Formula; Space group; Case; experiment; Theory; Remark; Result
Mn3Co; P4/mmm; +3% biaxial strain in the (001) plane, other dimensions held; -; GGA-PBE; doubtful; "near-Fermi-level density of states (DOS, window half-width ≈ 0.2 eV) 0.984 states/eV per atom; average band velocity magnitude at EF 2.027 10⁵ m/s; spin polarization ratio near the Fermi energy 56.94 %; highest spin moment of any atom 2.981 Bohr magnetons; E_strained − E_unstrained 20.97 meV per atom; direction-averaged in-plane stress σip (positive for tension) 8.858 GPa"
Ni4FeLa; P-6m2; +2.4% biaxial (11-20) strain at constant perpendicular cell length; unstrained Ni4FeLa (alloy, P6/mmm): ordered moment 2.11 μB (for Fe, 20 K, neutron powder diffraction); LDA; -; "near-Fermi-level density of states (DOS, window half-width ≈ 0.2 eV) 1.028 states/eV per atom; spin polarization ratio near the Fermi energy -61.59 %; highest spin moment of any atom 2.746 Bohr magnetons"
marcasite-type cobalt diarsenide; -; +2% [100] uniaxial strain, lateral dimensions fixed; -; GGA-PBEsol; -; near-Fermi-level density of states (DOS, window half-width ≈ 0.2 eV) 0.367 states/eV per atom
NiCoFe; I4mm; -; -; GGA-PBEsol; -; "near-Fermi-level density of states (DOS, window half-width ≈ 0.2 eV) 1.143 states/eV per atom; average band velocity magnitude at EF 2.561 10⁵ m/s; spin polarization ratio near the Fermi energy -68.25 %; highest spin moment of any atom 2.564 Bohr magnetons"